{"formula": "BeCd2Hg3Te6", "sg": "P3m1", "xc": "r²SCAN", "mean electron effective mass [m_e]": 0.04}
{"formula": "TiTaGe2", "sg": "Pmmm", "xc": "r²SCAN", "remark": "doubtful: it includes the strain energy of another functional's geometry", "formation energy [eV/atom]": -0.16}
{"formula": "Ag1 H2 I4 Rb1", "sg": "I222", "xc": "HISS", "lowest optical phonon at the zone centre (negative if imaginary) [cm⁻¹]": -362.7}
{"formula": "Al7 Ni1", "sg": "Fm-3m", "case": "constrained to the TiAl₇ lattice", "xc": "WC", "net magnetic moment [μB/atom]": 0.00}
{"formula": "Ge1 Ir1 Si1", "sg": "Pmn2₁", "xc": "PET-OMat-S (machine-learned potential)", "shear modulus (Hill average) [GPa]": 66.53, "Young's modulus (Hill average) [GPa]": 173.8, "highest zone-centre vibration of the computed cell [cm⁻¹]": 424.8, "energy of mixing from IrGe2 and IrSi2 in the Pnnm structure [meV/atom]": -6.704, "Poisson's ratio (Hill average)": 0.306, "longitudinal speed of sound in a polycrystal [km/s]": 4.941}
{"formula": "gold", "xc": "r²SCAN", "density of states within about 0.2 eV of the Fermi level [states/eV per atom]": 0.270, "mean Fermi velocity [10⁵ m/s]": 14.26, "Drude plasma energy (mean over directions) [eV]": 9.135, "resistivity times mean free path, ρλ (mean over directions) [10⁻¹⁶ Ω m²]": 8.518, "experiment": "plasma energy = 8.7 eV"}
{"formula": "C1 Ge2 Si1", "sg": "P3m1", "xc": "optPBE-vdW", "volume [Å³/atom]": 16.8}
{"formula": "SrZnO2", "sg": "P3121", "xc": "r2SCAN+D4", "volume [Å³/atom]": 15.1, "experiment": "SrZnO2 (Pnma): volume = 13.90 Å³/atom (diffraction)"}
{"formula": "gold(III) fluoride", "sg": "P6₃22", "xc": "PBEsol", "remark": "without LO-TO splitting", "highest zone-center phonon frequency [cm-1]": 491}
{"formula": "Al1 Ga2 In1 Sb4", "sg": "C2/m", "xc": "vdW-DF-C09", "volume [Å³/atom]": 25.2}
{"formula": "Ag1 Co2 Hf8 Mg1", "sg": "I4/mmm", "xc": "PBEsol", "formation energy [eV/atom]": -0.15}
{"formula": "Nb1 W3", "sg": "Ama2", "xc": "SevenNet-l3i5 (machine-learned potential)", "remark": "without LO-TO splitting", "highest zone-center phonon frequency [cm-1]": 232}
{"formula": "Cd3 Hg3 S4 Te2", "sg": "P3m1", "xc": "PBEsol", "formation energy [eV/atom]": -0.34}
{"formula": "chromium(III) chloride", "sg": "R-3c", "case": "constrained to the MoCl₃ lattice", "xc": "r²SCAN", "largest spin moment on one atom [μB]": 2.835, "experiment": "unstrained CrCl3 (hexagonal): ordered moment = 2.7 μB (for Cr, neutron diffraction)"}
{"formula": "Hg1 Pb2 S1 Se2", "sg": "P3m1", "xc": "HSE06", "volume [Å³/atom]": 34.7}
{"formula": "Cd3 S3 Se1 Sn1", "sg": "R3m", "xc": "LDA", "density of states within about 0.2 eV of the Fermi level [states/eV per atom]": 0.109}